Simulation summary

| Formula | Symmetry | System | Theory | Remark | Theoretical minimum direct band gap [eV] | experiment |
|---|---|---|---|---|---|---|
| stishovite (SiO₂) | - | (110) slab, film thickness 12.0 Å | GGA-PBE | - | 3.797 | bulk SiO2 (P42/mnm): optical gap 8.75 eV (single crystal, 290 K, optical absorption threshold) |
| α-GeTe | R3m | - | HSE06@PBE | - | 0.723 | - |
| θ-Al₂O₃ (100) surface | C2/m | film thickness 17.4 Å | PBE+D3(BJ) | - | 4.489 | bulk Al2O3 (α, R-3c): band gap 8.8 eV (300 K) |
| A-type Y2O3 | P-3m1 | - | HSE06@PBE | - | 6.362 | Y2O3 (Ia-3): band gap 5.6 eV (approximate) |
| ZB InP (110) surface | - | film thickness 4.2 Å | r²SCAN | - | 2.155 | bulk InP (sphalerite, F-43m): band gap 1.35 eV (at Γ) |
| hexagonal HfSiO₄ | P6₃mc | - | HSE06@PBE | - | 6.397 | - |
| wolframite-type InTaO₄ (001) surface | - | film thickness 10.3 Å | r2SCAN+rVV10 | - | 3.333 | - |
| trigonal Cd₂HgS₂Se | P3m1 | - | HSE06@PBE | - | 0.964 | - |
| trigonal WSSe | P3̄m1 | 2D sheet, 3L | LDA | - | 1.725 | WSSe (alloy, P63/mmc): optical gap 1.77 eV (1 layer, micro-photoluminescence peak) |
| orthorhombic MgZnHgTe₃ (100) surface | Imm2 | film thickness 4.5 Å | GGA-PBEsol | - | 1.727 | - |
| orthorhombic Sb₄Se₃Te₃ | Pmn2₁ | - | HSE06@PBE | - | 0.740 | - |
| SnGe | F-43m | (110) surface, 10.8 Å film, hydrogen-capped | GGA-PBEsol | - | 0.547 | - |
| monoclinic BaSrF₂I₂ | P2₁/m | - | HSE06@PBE | - | 5.075 | - |
| perovskite MgGeO₃ (001) surface | Pnma | film thickness 9.9 Å | r²SCAN | - | 2.544 | bulk MgGeO3 (Pbca): optical gap 5.68 eV (polycrystal, 295 K, diffuse reflectance) |
| hexagonal perovskite CsMgCl₃ (112̄0) surface | - | film thickness 7.5 Å | GGA-PBE | - | 4.752 | bulk CsMgCl3 (P63/mmc): band gap 8.5 eV |
| rhombohedral GaF₃ (101̄0) surface | R3̄c | film thickness 5.7 Å | HSE06@PBE | - | 6.009 | bulk GaF3 (rhombohedral, R-3c): band gap 9.6 eV |
| monoclinic Ge₂Si₃ (100) surface | C2/m | 5.7 Å thick hydrogen-passivated film | HSE06@PBE | - | 2.301 | - |
| zinc-blende HgSe (110) surface | - | film thickness 4.3 Å | HSE06 | - | 1.912 | bulk HgSe (F-43m): band gap 0.0 eV (zero-gap material) |
| cubic AlN | F4̄3m | - | r²SCAN | - | 4.842 | AlN (F-43m): smallest direct gap 5.93 eV (film, spectroscopic ellipsometry) |
| WMoS2Se2 | Pm | sheet, 1 layer | HSE06@PBE | - | 2.101 | WMoS2Se2 (alloy, P63/mmc): optical gap 1.74 eV (nanostructure, UV-Vis absorbance) |
| MoSTe | P63mc | - | HSE06 | - | 1.846 | - |
| tetragonal Rb₃BrI₂ (110) surface | P4/mmm | film thickness 6.0 Å | HSE06@PBE | - | 4.334 | - |
| rutile TiO₂ (001) surface | P4₂/mnm | film thickness 5.9 Å | GGA-PBEsol | - | 2.696 | bulk TiO2 (rutile, P42/mnm): smallest direct gap 3.2 eV |
| lautite (CuAsS) | - | (100) slab, film thickness 11.3 Å | GGA-PBEsol | doubtful: the gap is so narrow that the bands may be crossed or inverted | 0.223 | - |
| wurtzite CdTe | - | - | r2SCAN+rVV10 | - | 1.069 | CdTe (P63mc): band gap 1.47 eV (film, UV-Vis absorption) |
| brucite MgH₂O₂ | - | 2D sheet, thickness 1 layer | r2SCAN+D4 | - | 4.047 | - |
| rhombohedral KNaI₂ (112̄0) surface | R3̄m | film thickness 9.4 Å | HSEsol | - | 4.399 | - |
| monoclinic In₃AlGaAs₅ (010) surface | Cm | film thickness 4.2 Å | PBE0@PBE | - | 2.893 | - |
| KYS2 | R-3m | (11-20) surface, 8.1 Å film | HSE06@PBE | - | 3.680 | - |
| Ge2Sc2Se5 | P-3m1 | sheet, 2 layers | r²SCAN | - | 1.040 | - |
| rhombohedral Sb₂SeTe₂ | R3m | 2D sheet, 3L | PBE+D3(BJ) | - | 0.210 | bulk Sb2SeTe2 (R-3m): band gap 0.34 eV (296 K, optical transmission) |
| trigonal Zn₂SSe (112̄0) surface | P3m1 | film thickness 3.8 Å | BLYP+D3 | - | 3.378 | - |